First-principles data

Calculations on trigonal lithium silver magnesium sulfide LiAgMgS2 (#156) with DFT-r2SCAN yield an energy of formation of -1.09 eV/atom.
With DFT-r2SCAN, we obtain for trigonal beryllium rhenium nitride Be2Re2N3 (#164) an energy of formation of -0.72 eV/atom.
Experimentally, BiPO4 (monoclinic, P21/c) has a formation enthalpy of -1173 kJ/mol. Calculations on monoclinic bismuth(III) phosphate (BiPO4) (#11) with DFT-r2SCAN yield an energy of formation of -2.09 eV/atom.
With DFT-r2SCAN, we obtain for rhombohedral Ba7Ga2(PO4)6 (#146) an energy of formation of -2.91 eV/atom.
Calculations on orthorhombic sodium barium antimonide NaBaSb (#62) with r2SCAN+rVV10 yield an energy of formation of -1.06 eV/atom.
With r2SCAN+rVV10, we obtain for monoclinic Si3Cl4F4 (#9) an energy of formation of -2.17 eV/atom.
With DFT-r2SCAN, we obtain for Au2ScInS4 (P2/m) an energy of formation of -0.94 eV/atom.
With DFT-r2SCAN, we obtain for delta-TaNi3 an energy of formation of -0.34 eV/atom.
Calculations on monoclinic cesium copper tin sulfide Cs2Cu2SnS4 (#5) with DFT-r2SCAN yield an energy of formation of -0.82 eV/atom.
Calculations on LiGaAl (I4mm) with DFT-r2SCAN yield an energy of formation of -0.14 eV/atom.
With DFT-PBEsol, we obtain for Pd2HgZn (P4/mmm) an energy of formation of -0.42 eV/atom.
Calculations on tetragonal sodium lutetium chloride NaLuCl4 (#121) with r2SCAN+rVV10 yield an energy of formation of -2.30 eV/atom.
With DFT-r2SCAN, we obtain for tetragonal sulfur diiodide (SI2) (#102) an energy of formation of 0.11 eV/atom.
With DFT-r2SCAN, we obtain for stannite-type CCdTS an energy of formation of -0.53 eV/atom.
In the lab, CaNb2O6 (Pbcn) shows a formation enthalpy of -2664 kJ/mol (powder, 298.15 K). Calculations on monoclinic calcium metaniobate (CaNb2O6) (#12) with r2SCAN+rVV10 yield an energy of formation of -3.14 eV/atom.
Calculations on trigonal ordered Ba0.5Sr0.5BeSi (#164) with DFT-r2SCAN yield an energy of formation of -0.28 eV/atom.
Calculations on tetragonal intermetallic LaPbSn2 (#123) with DFT-r2SCAN yield an energy of formation of -0.55 eV/atom.
Calculations on tetragonal cesium tetraperoxotantalate (Cs3Ta(O2)4) (#121) with r2SCAN+rVV10 yield an energy of formation of -1.63 eV/atom.
Calculations on tetragonal sodium calcium silver oxide NaCaAgO2 (#107) with LAK yield an energy of formation of -1.84 eV/atom.
Calculations on orthorhombic Na2SbH (#63) with DFT-r2SCAN yield an energy of formation of -0.36 eV/atom.
As measured, CuSbSe2 (Pnma) has a formation enthalpy of -98.49 kJ/mol (powder, 298 K, EMF). With r2SCAN+rVV10, we obtain for orthorhombic copper antimony diselenide (CuSbSe2) (#36) an energy of formation of -0.21 eV/atom.
Calculations on rhombohedral Tl3SbTe3 (#160) with r2SCAN+rVV10 yield an energy of formation of -0.25 eV/atom.
With DFT-r2SCAN, we obtain for Sr2CrWO6 (Fm-3m) an energy of formation of -2.82 eV/atom.
With DFT-r2SCAN, we obtain for SrSnS3 (Pnma) an energy of formation of -1.30 eV/atom.
Calculations on CsGaSn5 (I-4m2) with DFT-PBE yield an energy of formation of -0.11 eV/atom.
With DFT-r2SCAN, we obtain for orthorhombic SrHgGeSe4 (#40) an energy of formation of -0.92 eV/atom.
Calculations on tetragonal CaRhGeH (#129) with DFT-r2SCAN yield an energy of formation of -0.77 eV/atom.
With r2SCAN+D4, we obtain for rhombohedral As4Te5I2 (#166) an energy of formation of -0.05 eV/atom.
With r2SCAN+rVV10, we obtain for tetragonal GeS4 (#141) an energy of formation of -0.06 eV/atom.
Calculations on Bi4Cd2O7I2 (P21) with r2SCAN+D4 yield an energy of formation of -1.21 eV/atom.
Calculations on tetragonal potassium strontium palladium hydride KSrPdH4 (#107) with DFT-r2SCAN yield an energy of formation of -0.36 eV/atom.
Calculations on monoclinic lutetium ruthenium iridium boride LuRuIr2B4 (#11) with DFT-PBEsol yield an energy of formation of -0.56 eV/atom.